Calculated properties

LDA gives Hf5CN4 (C2/m) (remark: doubtful: it includes the strain energy of another functional's geometry) a ΔE<sub>f</sub> of -2.17 eV per atom.
HSE06 gives the (10-10) surface of Hf5In (P-62m) (18.8 Å film) (remark: doubtful: it includes the strain energy of another functional's geometry) a surface formation energy of 2.22 J/m2.
PBEsol gives Ba<sub>3</sub>Ge<sub>3</sub>PbSn<sub>2</sub>Sr<sub>3</sub> (C2, #5) an average DOS within approximately ±0.4 eV of the Fermi level of 0.444 states/eV per atom and a formation energy referenced to the Amm2 phases of BaSrSnGe and BaSrPbGe of 0.225 meV/atom.
rev-vdW-DF2 predicts that a (1 0 0)-oriented Pd<sub>2</sub>Sc<sub>2</sub>Sn surface (P4/mbm, #127) (11.2 Å thick layer) has an average DOS within approximately ±0.2 eV of the Fermi level of 0.581 states/eV per atom.
PBEsol predicts that Ag<sub>2</sub>BaBi<sub>2</sub> (P2<sub>1</sub>/m, #11) has a lowest Γ-point phonon frequency excluding acoustic modes (imaginary reported as negative) of 32.38 cm^-1.
GAM gives In6AlGa3P2As8 (C2) (remark: doubtful: it includes the strain energy of another functional's geometry) a formation energy referenced to the Imm2 phases of In<sub>3</sub>Al<sub>2</sub>PAs<sub>4</sub> and In<sub>3</sub>Ga<sub>2</sub>PAs<sub>4</sub> of 1.242 meV/atom.
HSE06 gives a (11-20)-oriented AgAl<sub>3</sub>NiPt surface (P3m1, #156) (4.3 Å thick layer) a computed band gap E<sub>g</sub> of 0.00 eV.
PBEsol+SOC predicts that Nb substituting for Si in α-cristobalite SiO2 (P41212) (25% Nb) has a total spin magnetic moment of the cell of 0.999 μ_B, a maximum spin magnetic moment on a single atom of 0.632 μ_B and a largest magnitude of the atomic orbital moment μ<sub>L</sub> of 0.000 μ_B.
r2SCAN+SOC predicts that Ba<sub>3</sub>N<sub>3</sub>Ru (P6<sub>3</sub>/m, #176) (remark: doubtful: it includes the strain energy of another functional's geometry) has a ΔE<sub>f</sub> of -0.63 eV per atom.
MACE-MPA-0 (machine-learned potential) gives a neutral P monovacancy (9-fold site) in Fe<sub>6</sub>P<sub>4</sub>Zr (P-6m2, #187) (33-site supercell, all Δμ = 0 relative to the elemental phases) a formation enthalpy of 3.81 eV.
r2SCAN+rVV10 gives a neutral Ga antisite on the As site (site 2 of 6) in As<sub>6</sub>Ga<sub>4</sub>In<sub>3</sub>P (P1, #1) (28-site supercell, all Δμ = 0 relative to the elemental phases) a formation enthalpy of 2.14 eV.
r2SCAN gives an Al dopant on a Si site in ordered Ti<sub>5</sub>Ge<sub>1.5</sub>Si<sub>1.5</sub> (P-62m, #189) (substitution level 1/6) a substitution energy of 1.27 eV.
evGW0@PBEsol predicts that BiO<sub>2</sub>S<sub>4</sub>Sb<sub>3</sub> (Cm, #8) has a lowest photon energy hν with α ≥ 10 μm⁻¹ of 2.311 eV, a reflectivity at 589 nm of 34.02 %, a refractive index at 589 nm of 3.780, a k at 589 nm of 0.261, a refractive index at 193 nm of 1.480 and a k at 193 nm of 2.174.
HSE06+D3(BJ) gives a neutral S vacancy (site 6 of 8) in W2TiMoS8 (P3m1) (48-atom cell, from the pure elements) (remark: doubtful: it includes the strain energy of another functional's geometry) a formation enthalpy of 4.23 eV.
GAM predicts that GaPt<sub>4</sub>Zn<sub>3</sub> (C2/m, #12) has an average DOS within approximately ±0.4 eV of the Fermi level of 0.227 states/eV per atom.
PET-OMat-S (machine-learned potential) predicts that a (10-11)-oriented Ni<sub>6</sub>W<sub>7</sub> surface (R-3m, #166) (12.2 Å thick layer) has a surface formation energy of 2.99 J/m2.
r2SCAN gives a (100) film of FeRuTi<sub>6</sub> (~11 Å slab cut parallel to {110} of the tetragonal parent structure, with Co occupying the outermost Fe sites) an average DOS within approximately ±0.2 eV of the Fermi level of 1.054 states/eV per atom.
rVV10 predicts that SSeZr (Cmc2<sub>1</sub>, #36) has a computed band gap E<sub>g</sub> of 0.66 eV. Measurements on SSeZr (alloy, P-3m1) find a band gap of 1.32 eV (optical absorption).
PBEsol predicts that Ge<sub>2</sub>Ni<sub>2</sub>PdTi (P4mm, #99) has an average DOS within approximately ±0.4 eV of the Fermi level of 0.918 states/eV per atom, a spin polarization P close to the Fermi level of -0.59 % and a maximum spin magnetic moment on a single atom of 0.034 μ_B.
SevenNet-0 (machine-learned potential) gives CdCu<sub>2</sub>O<sub>4</sub>Si (Pmn2<sub>1</sub>, #31) a Debye temperature from elastic wave velocities of 301.1 K.
PBEsol predicts that an Al dopant on a Ni site in hexagonal perovskite barium nickelate (substitution level 1/6) (remark: doubtful: the moment doesn't fit the electron count, so bands are partly filled on this k-mesh) has a total spin magnetic moment of the cell of 0.828 μ_B and a maximum spin magnetic moment on a single atom of 0.078 μ_B.
HSE06 gives a (001) film of Fe4Co3 (about 10 Å thick ({100} on the underlying cubic axes), with Cr for the outermost Fe) a computed band gap E<sub>g</sub> of 0.00 eV.
HSE06 predicts that a Ge dopant on an In site in ordered Sc<sub>0.6</sub>In<sub>0.2</sub>Ga<sub>0.2</sub>N (Imm2, #44) (substitution level 1/5) has a computed widest gap in the density of states around E<sub>F</sub> of 2.018 eV and a computed E<sub>LUMO</sub> − E<sub>HOMO</sub> of 0.000 eV.
PBEsol predicts that a neutral Mn monovacancy in stannite-type CuInMn<sub>2</sub>Se<sub>4</sub> (I-42m, #121) (32-site supercell, all Δμ = 0 relative to the elemental phases) has a formation enthalpy of 1.27 eV.